Hg1 Mg1 S2 in #115, (001) in-plane biaxial strain of -1% by DFT-PBEsol (remark: without LO-TO splitting) → ω_max(Γ) 348 cm-1
rock-salt KCl, under 2 GPa pressure by PET-OMAD-S (machine-learned potential) (remark: without LO-TO splitting) → ω_max(Γ) 167 cm-1; vs experimental value: KCl (Fm-3m) at ambient pressure: highest zone-centre phonon = 145.4 cm⁻¹
cubic AlAs by r2SCAN+D3(BJ) (remark: without LO-TO splitting) → ω_max(Γ) 363 cm-1; vs experimental value: highest zone-centre phonon = 363 cm⁻¹ (zinc blende, Raman)
Y3GaN4 in P-4m2 by DFT-PBEsol (remark: without LO-TO splitting) → ω_max(Γ) 602 cm-1
hexagonal diamond Si in P63/mmc by DFT-PBEsol (remark: without LO-TO splitting) → ω_max(Γ) 503 cm-1; vs experimental value: highest zone-centre phonon = 516 cm⁻¹ (4-layer polytype, powder, Raman at room temperature)
Ag2 Nb1 Ta1 in #123 by DFT-r2SCAN (remark: without LO-TO splitting) → ω_max(Γ) 194 cm-1
FeSi-type OsSi in #198 by PET-OMAD-S (machine-learned potential) (remark: without LO-TO splitting) → ω_max(Γ) 467 cm-1
Al3 Co1 Cu1 in #156 by SevenNet-0 (machine-learned potential) (remark: without LO-TO splitting) → ω_max(Γ) 320 cm-1
C1 Hf1 N2 Zr2 in #107 by MACE-MPA-0 (machine-learned potential) (remark: without LO-TO splitting) → ω_max(Γ) 512 cm-1
3C-SiC in #216, +1.8% [001]/[110] shear strain by DFT-PBEsol (remark: without LO-TO splitting) → ω_max(Γ) 796 cm-1; vs experimental value: unstrained SiC (3C (zinc blende), F-43m): highest zone-centre phonon = 797.5 cm⁻¹ (292 K, FTIR reflectance)
antifluorite Li2S, +1.5% [110]/[001] shear strain by revPBE (remark: without LO-TO splitting) → ω_max(Γ) 389 cm-1; vs experimental value: unstrained Li2S (Fm-3m): highest zone-centre phonon = 373 cm⁻¹ (powder, Raman spectroscopy)
Ge1 Hf1 Ni1 in #216, (001) in-plane biaxial strain of -1.2% by DFT-PBEsol (remark: without LO-TO splitting) → ω_max(Γ) 257 cm-1
L12 ScGa3, (111) in-plane biaxial strain of -0.75% by PET-OMAD-S (machine-learned potential) (remark: without LO-TO splitting) → ω_max(Γ) 253 cm-1
N2 V1 Zr1 in #166 by DFT (LDA) (remark: without LO-TO splitting) → ω_max(Γ) 592 cm-1
BN in F-43m by DFT-PBEsol (remark: without LO-TO splitting) → ω_max(Γ) 1047 cm-1; vs experimental value: highest zone-centre phonon = 1056 cm⁻¹ (zinc blende (cubic), Raman scattering)
Ag1 Ru2 W1 in #225 by PET-MAD-S 1.6 (machine-learned potential) (remark: without LO-TO splitting) → ω_max(Γ) 215 cm-1
Mo3 Ti1 in #223 by DFT-r2SCAN (remark: without LO-TO splitting) → ω_max(Γ) 287 cm-1
B2 PdBe in Pm-3m by DFT-PBEsol (remark: without LO-TO splitting) → ω_max(Γ) 383 cm-1
rhombohedral LaAlO3 by DFT-PBEsol (remark: without LO-TO splitting) → ω_max(Γ) 755 cm-1
alpha-Zr, under 3 GPa pressure by EAM (force field) (remark: without LO-TO splitting) → ω_max(Γ) 184 cm-1
Fe2ZrSi2 in I4/mmm by DFT-PBEsol (remark: without LO-TO splitting) → ω_max(Γ) 468 cm-1
Cd2 S1 Se1 in #156 by DFT-PBEsol (remark: without LO-TO splitting) → ω_max(Γ) 263 cm-1
zinc-blende ZnS by PET-OMAD-S (machine-learned potential) (remark: without LO-TO splitting) → ω_max(Γ) 278 cm-1; vs experimental value: highest zone-centre phonon = 276.9 cm⁻¹ (inelastic neutron scattering at room temperature)
wurtzite AlN in P63mc, +1.5% uniaxial strain along [1-100] by DFT-PBEsol (remark: without LO-TO splitting) → ω_max(Γ) 711 cm-1; vs experimental value: AlN (F-43m): highest zone-centre phonon = 646 cm⁻¹ (film, infrared spectroscopic ellipsometry)
Pb1 Sn1 Te2 in #166 by PET-OMAD-S (machine-learned potential) (remark: without LO-TO splitting) → ω_max(Γ) 109 cm-1; vs experimental value: Pb0.5Sn0.5Te (alloy, cubic rocksalt, Fm-3m): highest zone-centre phonon = 41.13 cm⁻¹ (300 K, inelastic neutron scattering)
Ni2 Si2 Zr1 in #139 by PET-OMAD-S (machine-learned potential) (remark: without LO-TO splitting) → ω_max(Γ) 492 cm-1
A15 Zr3Au by PET-OMAD-S (machine-learned potential) (remark: without LO-TO splitting) → ω_max(Γ) 225 cm-1
Cu1 Ru1 W2 in #139 by DFT-PBEsol (remark: without LO-TO splitting) → ω_max(Γ) 235 cm-1
Ca2AsCl in R-3m by DFT-PBEsol (remark: without LO-TO splitting) → ω_max(Γ) 237 cm-1
cubic BAs in F-43m by DFT-PBEsol (remark: without LO-TO splitting) → ω_max(Γ) 693 cm-1; vs experimental value: highest zone-centre phonon = 698 cm⁻¹ (zinc blende, single crystal, 294 K, Raman spectroscopy)
As3 Na1 in #166 by DFT (LDA) (remark: without LO-TO splitting) → ω_max(Γ) 340 cm-1
N2 Nb1 Ti1 in #129 by DFT-PBEsol (remark: without LO-TO splitting) → ω_max(Γ) 581 cm-1